First-principles data

DFT (PBE) gives rhombohedral Hf3CN (R-3) an average volume per atom of 14.5 Å^3/atom. PET-OMat-S (machine-learned potential) predicts that rhombohedral NiPtCoFe (R3m) has an average volume per atom of 12.6 Å^3/atom. DFT (PBE) predicts that tetragonal perovskite TiBaO3 has an average volume per atom of 13.4 Å^3/atom. Measurements on TiBaO3 (P4mm) find a volume of 12.86 Å³/atom (diffraction). r2SCAN meta-GGA predicts that tetragonal ZnGeAsP (P-4) (2 + 2 superlattice) has an average volume per atom of 21.2 Å^3/atom. SevenNet-l3i5 (machine-learned potential) gives tetragonal FeRuNbSc (P4mm) an average volume per atom of 15.6 Å^3/atom. DFT (PBEsol) predicts that orthorhombic ordered WGe0.25Si1.75 (Imm2) has an average volume per atom of 13.6 Å^3/atom. DFT (PBE) predicts that trigonal PdRu (P-3m1) (3 + 3 superlattice) has an average volume per atom of 14.5 Å^3/atom. SevenNet-0 (machine-learned potential) gives tetragonal RhCoFe2N (P4/mmm) (2 + 2 superlattice) an average volume per atom of 11.2 Å^3/atom.